Computed values

When BaNd2CoO5 [Immm] is calculated with HSE06, the maximum site-projected spin moment is 2.816 Bohr magnetons. In experiments on it, the ordered moment is 3.08 μB (for Co, 1.5 K, neutron powder diffraction).
When BaCuP2O7 [P-1] is calculated with r2SCAN+D3(BJ), the maximum site-projected spin moment is 0.733 Bohr magnetons.
When Mg2CuF8 [C2/m] is calculated with LDA+U, the maximum site-projected spin moment is 0.625 Bohr magnetons.
When Ba3TiFe2O9 [P-3m1] is calculated with SCAN+rVV10, the maximum site-projected spin moment is 3.446 Bohr magnetons.
We ran BEEF-vdW on the (11-20) surface of CoO [P6_3mc] (8.6 Å thick film) (remark: not the ground state) and found that its maximum site-projected spin moment is 2.055 Bohr magnetons.
We ran r2SCAN on the (10-10) surface of Rb2LiCrBr6 [P-3m1] (12.6 Å film) and found that its maximum site-projected spin moment is 2.959 Bohr magnetons.
We ran HSE06 on Gd2SCl4 [C2/c] and found that its maximum site-projected spin moment is 7.008 Bohr magnetons.
When the (101) surface of Cr2CoB2 [P4/mbm] (7.8 Å film) is calculated with HISS, the maximum site-projected spin moment is 3.458 Bohr magnetons.
We ran PBEsol on CeCuOS [P4/nmm] and found that its maximum site-projected spin moment is 0.860 Bohr magnetons.
We ran PBEsol on Cs2Cu3HfF12 [R-3m] (remark: not the ground state; doubtful: the moment doesn't fit the electron count, so bands are partly filled on this k-mesh) and found that its maximum site-projected spin moment is 0.368 Bohr magnetons.
We ran r2SCAN on Re substituting for Mg (Re_{Mg}) in Mg2C3 [Pnnm] (site fraction 1/16) (remark: doubtful) and found that its maximum site-projected spin moment is 0.368 Bohr magnetons.
When ScVAs2O8 [C2/m] is calculated with PBEsol, the maximum site-projected spin moment is 1.379 Bohr magnetons.
We ran HISS on a slab cut parallel to the (11-20) plane of V3PO7 (thickness t ≈ 8 Å (ordered-cell indices), Ti substitution at the outermost V sites) and found that its maximum site-projected spin moment is 2.231 Bohr magnetons.
When Ir substituting for Ni in Ba3NiO4 [R-3c] (1 in 4) is calculated with PBEsol, the maximum site-projected spin moment is 1.189 Bohr magnetons.
When a neutral Al vacancy (site 3 of 8) in Al8PAs5Sb2 [Cm] (32-atom cell) is calculated with AM05, the maximum site-projected spin moment is 0.155 Bohr magnetons.
We ran HSE06 on the (001) surface of IrIn2O6 [P4_2/mnm] (14.7 Å thick film) and found that its maximum site-projected spin moment is 1.368 Bohr magnetons.